Computed values

Within PET-OMat-S (machine-learned potential), ordered Ta0.25Nb0.75 (Fm-3m) (with the lattice vectors of TaW3) is found to have a lowest optical phonon at the zone centre (negative if imaginary) of 166.7 cm⁻¹.
Within LDA, ZrSe2 (I41/amd) is found to have a density of states within about 0.2 eV of the Fermi level of 0.103 states/eV per atom.
Ti2Si3C5 (P3m1) (pressurized to 2 GPa) was studied in r2SCAN, where its hole mass (harmonic mean over directions) equals 1.516 m_e.
LuPdZnAl (F-43m) was studied in PBE, where its elastic constant C44 equals 29.45 GPa, its Poisson's ratio (Hill average) equals 0.393, its longitudinal speed of sound in a polycrystal equals 3.837 km/s, its transverse speed of sound in a polycrystal equals 1.611 km/s and its elastic Debye temperature equals 208.9 K.
ZnTa2O6 (C2/m) (at 5 GPa) was studied in PBEsol, where its volume equals 11.7 Å³ per atom. As measured, ZnTa2O6 (Pbcn) at ambient pressure has a volume of 11.32 Å³/atom (diffraction).
ZrWSe4 (Pc) was studied in PBE, where its formation energy equals -0.55 eV per atom.
Within GFN1-xTB (tight binding), ordered InP0.5As0.5 (P-4m2) (+3% [110]/[001] shear strain) is found to have an energy relative to the unstrained cell of 1.779 meV/atom and a shear stress of 0.711 GPa.
fluorite-type Al2Cu (initially in the Fm-3m phase) was studied in LDA, where its formation energy equals -0.21 eV per atom. Experiment gives Al2Cu (I4/mcm) a formation enthalpy of -9.75 kcal/mol (298 K).
Within EAM (force field), L10 NiFe (P4/mmm) (remark: without LO-TO splitting) is found to have a highest zone-center phonon frequency of 511 cm⁻¹.
Within PBEsol, ordered Hf0.5Ti0.5CrN2 (P2/m) (with the lattice vectors of HfTiV2N4) is found to have a density of states within about 0.2 eV of the Fermi level of 0.273 states/eV per atom, a spin polarisation near the Fermi level of -48.65 % and a largest spin moment on one atom of 2.291 μB.
A two-dimensional crystal of PtTe2 was studied in HSE06, where its calculated band gap equals 1.15 eV.
Cr2PtSe2Te4 (P3m1) was studied in rev-vdW-DF2, where its volume equals 23.8 Å³ per atom.